Calculated properties

Crystal & Symmetry & System & Method & Calculated direct band gap [eV] & experiment \\
\hline
cubic barium titanate & Pm$\bar{3}$m, no. 221 & +2% biaxial strain in the (111) plane & GW (G0W0 from PBEsol) & 2.982 & unstrained BaTiO3 (Pm-3m): band gap 3.41 eV (thermal gap from high-temperature equilibrium conductivity (above 600 C), conductivity minimum vs PO2) \\
CdPbTe$_{2}$ & P3m1, no. 156 & at 1 GPa & HSE06 & 1.842 & - \\
ordered AlTe$_{0.25}$Se$_{0.25}$S$_{0.5}$ & P3m1, no. 156 & on the lattice of Ga4TeSeS2 & optB88-vdW & 1.240 & - \\
Ga$_{2}$InB$_{2}$As$_{5}$ & I$\bar{4}$m2, no. 119 & - & PBE0 & 1.632 & - \\
HfO2 & Pca21 & - & LAK & 5.453 & HfO2 (phase not stated): smallest direct gap 5.9 eV \\
GeSi5 & P3m1 & at 3 GPa & GW (G0W0 from PBE) & 2.003 & - \\
anatase-type ZrO2 & I41/amd & +3% uniaxial strain along [001] & HSE06@PBE & 6.253 & unstrained ZrO2 (monoclinic, P21/c): smallest direct gap 5.3 eV (electron energy loss spectroscopy) \\
bismuth arsenate & P2$_{1}$/c, no. 14 & - & B3LYP & 5.238 & - \\
rubidium hexafluoronickelate(IV) & Fm$\bar{3}$m, no. 225 & on the lattice of Cs2NiF6 & LDA+U & 2.242 & - \\
PbHfBa$_{2}$O$_{6}$ & P4/mmm, no. 123 & -0.75% biaxial strain in the (001) plane & HSE06@PBE & 2.294 & - \\
pyrite-type SnO2 & Pa-3 & - & WC & 0.558 & SnO2 (P42/mnm): band gap 3.6 eV (n-type) \\
ordered CdSe$_{0.25}$Te$_{0.75}$ & I$\bar{4}$2m, no. 121 & - & r²SCAN & 1.065 & - \\
LaGeAlTiO$_{6}$ & F$\bar{4}$3m, no. 216 & on the lattice of LaSnAlTiO6 & HSE06 & 4.165 & - \\
tetragonal perovskite strontium zirconate & - & - & HSE06@PBE & 5.689 & - \\
ordered InGa$_{0.5}$Al$_{0.5}$O$_{3}$ & P$\bar{6}$m2, no. 187 & -2% biaxial strain in the (11-20) plane & HSE06@PBE & 3.936 & - \\
ordered Sc$_{0.5}$In$_{0.5}$N & Cm, no. 8 & -3.6% uniaxial strain along [100] & HSE06 & 2.182 & - \\
LiNaSe & F$\bar{4}$3m, no. 216 & -2.25% biaxial strain in the (001) plane, other dimensions held & GW (G0W0 from PBE) & 4.241 & - \\
zinc blende aluminum antimonide & - & -3% biaxial strain in the (001) plane & PBE & 1.458 & unstrained AlSb (zincblende, F-43m): smallest direct gap 2.3 eV (0 K, at zone centre) \\
AlAgKF$_{5}$ & Pmmm, no. 47 & +2.25% shear strain between [001] and [100] & PBEsol & 3.194 & - \\
ordered MoS$_{0.25}$Se$_{1.75}$ & P3m1, no. 156 & +1% biaxial strain in the (0001) plane & HSE06@PBE & 1.488 & - \\
ordered Hf$_{0.5}$Zr$_{0.5}$SiO$_{4}$ & Pm, no. 6 & on the lattice of HfZrTi2O8 & HSE06 & 6.022 & - \\
potassium iodide & Fm$\bar{3}$m, no. 225 & - & GW (G0W0 from PBE) & 6.269 & band gap 6.34 eV \\
AlBNAs & P3m1, no. 156 & at 5 GPa & PBEsol+SOC & 0.335 & - \\
alpha-gallium phosphate & - & -1.2% biaxial strain in the (0001) plane & HSE06@PBE & 6.478 & unstrained GaPO4 (P3121): band gap 7.1 eV \\